DFT results

r²SCAN gives RhAl (rhodium aluminide) [Pm3̄m] (using the NiAl cell parameters) (remark: without LO-TO splitting) a top optical phonon of 370 cm⁻¹.
GW (G₀W₀@PBE) gives hexagonal lithium phosphide (+1% equibiaxial strain in (112̄0), other strain components zero) a calculated smallest direct gap of 2.931 eV.
PBEsol predicts that La₂I₃Br₃ [P6̄] (biaxial ε∥ = -2%, (112̄0) plane) has a volume of 33.1 Å³ per atom.
WC predicts that Nb3WO8 [P2/m] (at 20 GPa) has a density of states within about 0.4 eV of the Fermi level of 0.396 states/eV per atom.
PBEsol predicts that Li₄Cl₃Br [C2/m] (biaxial ε∥ = -2.4%, (010) plane) has a volume of 16.6 Å³ per atom.
PBEsol predicts that FeAu₃ [C2/m] has a volume of 15.8 Å³ per atom.
rev-vdW-DF2 predicts that In₂Hg₃S₆ [P3m1] (under uniaxial strain of +1% in the [112̄0] direction) has a volume of 25.4 Å³ per atom.
PBEsol gives ZnCd₂Mg₃Se₆ [P1] (P1 ordering, 60% unlike pairs) a hole mass (harmonic mean over directions) of 0.384 m_e and an energy relative to the Cm order with 40% unlike pairs of -3.772 meV/atom.
PBE predicts that Ag₅In₃O₄ [C2/m] has a mean distance from the Ag site to its 2 nearest neighbours of 2.092 Å.
PET-OMat-S (machine-learned potential) gives Cu₃Mg₃S₅Se [P3m1] a bulk modulus of 62 GPa.
LAK gives In₈P₃As₅ [P2] (remark: doubtful: it includes the strain energy of another functional's geometry) an energy of formation of -0.45 eV per atom.
MS2 gives Ni₂ThH₂ [P6/mmm] an energy of formation of -0.36 eV per atom.
PET-OMat-S+D3(BJ) (machine-learned potential) predicts that B₃As₃N₈ [Pm] has a lowest optical phonon at the zone centre (negative if imaginary) of -85.84 cm⁻¹.
PBE gives SnAg₄ [Ccce] an energy of formation of 0.11 eV per atom.
LDA predicts that fluorite-type cobalt disilicide [Fm3̄m] has a volume of 12.3 Å³ per atom. Experimentally, it has a volume of 12.87 Å³/atom (diffraction).
EAM (force field) predicts that D023 titanium trialuminide [I4/mmm] has a volume of 17.0 Å³ per atom.